Calculated properties

[DFT-PBEsol] ZnSiO₃ (C2/m): bulk modulus = 180 GPa [experiment: ZnSiO3 (clinopyroxene P21/c): bulk modulus = 68 GPa (high-pressure phase)]
[MACE-MPA-0 (machine-learned potential)] Nb3W2Mo (P3m1), (11-20) surface, 9.1 Å film: surface formation energy = 2.59 J/m2
[PET-OMAD-S (machine-learned potential)] MoP (P-6m2), (11-20) surface, 6.4 Å thin film: surface formation energy = 2.52 J/m2
[DFT-PBE] RuNiAl₃ (I4mm), (110) surface, 4.3 Å thin film (remark: doubtful: it includes the strain energy of another functional's geometry): surface formation energy = 1.64 J/m2
[DFT-r2SCAN] In₂Ga₂Al₃Sb₇ (Cm), Ga_In× (site 1 of 2), 42-atom supercell: mean outward relaxation of the nearest neighbours around the defect = -0.132 Å, largest host-atom relaxation distance = 0.156 Å
[PET-MAD-S 1.6 (machine-learned potential)] W6Mo (C2/m), (110) surface, 8.7 Å film: surface formation energy = 3.75 J/m2
[DFT-PBE] anti-CdI2-type Ti₂O (P-3m1), (11-20) surface, 4.5 Å thin film: mean density of states in a window of roughly ±0.2 eV centred on E_F = 1.060 states/eV per atom
[DFT-PBE] SnPb₃Se₄ (Pm-3m): E_mix (ref. PbSe and SnSe, both Fm-3m) = 4.954 meV atom⁻¹
[PET-OMAD-S (machine-learned potential)] CsSb₂Se₄ (P-1), Va_Sb× (5-fold site), 28-atom cell, μ_i = μ_i(pure element): energy of formation = 1.73 eV
[DFT-PBE] Co4Cu3Al7 (P3m1), Cd substituting for Cu (next to 3 Al and 9 Cu), 16.7% Cd: lattice parameter a = 2.762 Å, cell parameter along the c axis = 28.91 Å, mean dopant-site bond length (CN = 12) = 2.940 Å, change in average atomic volume = 3.283 %
[PET-OMat-S (machine-learned potential)] AgI (I-4m2), Va_Ag×, Ag-rich chemical potentials, 32 atoms per supercell, biaxial ε_∥ = +3% in (001): energy of formation = 0.28 eV
[DFT-PBEsol] Zr₂TaC₃ (P-3m1): atomic volume = 12.1 Å³ per atom
[DFT-PBE] In₄P₂AsSb (Cm): lattice parameter a = 14.47 Å, unit cell dimension b = 4.365 Å, cell parameter along the c axis = 7.580 Å, crystallographic density D_x = 5.055 g/cm3, mean NN distance = 2.624 Å, conventional unit-cell parameter β = 100.0 deg
[PBEsol+D3] wurtzite InSb (P63mc), (10-10) surface, 15.9 Å film: conduction band minimum below the vacuum level = 4.14 eV [experiment: InSb (F-43m): electron affinity = 4.59 eV]
[PET-OMAD-S (machine-learned potential)] Zr₃Si₃N₈ (R3): atomic volume = 11.6 Å³ per atom
[DFT-PBEsol] PtPdSi (C2/m): mean density of states in a window of roughly ±0.4 eV centred on E_F = 0.336 states/eV per atom
[DFT (LDA)] rhombohedral Bi2Se3 (R-3m), sheet, 3 layers: conduction band minimum below the vacuum level = 5.18 eV
[PET-OMat-S (machine-learned potential)] TiWC2 (R-3m), B substituting for C, 1 in 26: substitution energy E_sub = -0.03 eV
[PET-OMAD-S (machine-learned potential)] B2 ScRu, (110) surface, 13.4 Å thin film: surface formation energy = 2.02 J/m2
[HSE06@PBE] Ge₄SSeTe₂ (Cm), (010) surface, 10.0 Å thin film: computed band gap = 0.99 eV
[GFN1-xTB (tight binding)] Ag₂IBr (P4/mmm): maximum phonon frequency at Γ (simulation cell) = 130.4 1/cm, E_mix (ref. AgBr and AgI, both Fm-3m) = -8.585 meV atom⁻¹
[DFT-PBEsol] MgCd4Se3Te2 (R3m): lattice parameter a = 4.408 Å, cell parameter along the c axis = 53.91 Å, crystallographic density D_x = 5.305 g/cm3, mean NN distance = 2.666 Å, closest atom–atom distance = 2.630 Å
[PBE0@PBE] In₃GaSe₄, 2D slab: ionisation energy = 6.75 eV
[DFT (LDA)] CdO (Fm-3m): lattice parameter a = 4.640 Å [experiment: a = 4.695 Å (NaCl type, slightly oxygen-deficient, about CdO0.995)]